Computed values

| crystal | space group | experiment | method | result |
|---|---|---|---|---|
| GeSi2 | I-4m2 | - | PET-MAD-S 1.6 (machine-learned potential) | average κL at 300 K 77.11 W/(m·K); lattice thermal conductivity perpendicular to the c axis at 300 K 84.93 W/(m·K); orientation-averaged phonon thermal conductivity at 300 K for isotopically pure material 87.64 W/(m·K) |
| NaCaSeCl | #160 | - | DFT (r2SCAN) | average κL at 300 K 1.673 W/(m·K); lattice thermal conductivity perpendicular to the c axis at 300 K 1.976 W/(m·K); lattice thermal conductivity κL along c at 300 K 1.067 W/(m·K); orientation-averaged phonon thermal conductivity at 300 K for isotopically pure material 1.686 W/(m·K) |
| NaF | #194 | NaF (Fm-3m): thermal conductivity 240 W/(cm K) (single crystal, low-temperature peak value, highly purified crystal), thermal conductivity 18.4 W/(m K) (300 K); NaF (cubic, Fm-3m): thermal conductivity 22 W/(m K) (single crystal, 250 K) | PET-OMat-S+D3(BJ) (machine-learned potential) | average κL at 300 K 15.02 W/(m·K); lattice thermal conductivity perpendicular to the c axis at 300 K 11.06 W/(m·K); lattice thermal conductivity κL along c at 300 K 22.93 W/(m·K); orientation-averaged phonon thermal conductivity at 300 K for isotopically pure material 15.02 W/(m·K) |
| WSe2 | #186 | WSe2 (P63/mmc): thermal conductivity 2.2 W/(m K) (along c, 295 K, time-domain thermoreflectance), thermal conductivity 40 W/(m K) (in the basal plane, 295 K, time-domain thermoreflectance) | PET-OMat-S+D3(BJ) (machine-learned potential) | average κL at 300 K 31.30 W/(m·K); lattice thermal conductivity perpendicular to the c axis at 300 K 46.37 W/(m·K); lattice thermal conductivity κL along c at 300 K 1.177 W/(m·K); orientation-averaged phonon thermal conductivity at 300 K for isotopically pure material 33.88 W/(m·K) |